crystal & space group & case & theory & result & observed \\
\hline
Cs2 Hg1 Se2 & I4/mmm & - & PBEsol & cell volume per atom 46.2 A^3/atom & Cs2 Hg1 Se2 (Pbam): volume 39.83 Å³/atom (100 K, diffraction) \\
LaYO2H2 & P-4m2 & 1 + 1 superlattice & PBEsol & ε(0) 17.0 & - \\
Al2 In1 N4 Sc1 & R-3m & at 10 GPa & DD-RSH-CAM & theoretical lowest direct bandgap 4.100 eV & - \\
AuRhO2 & P63/mmc & - & TASK & electron effective mass m* 0.53 m₀ & - \\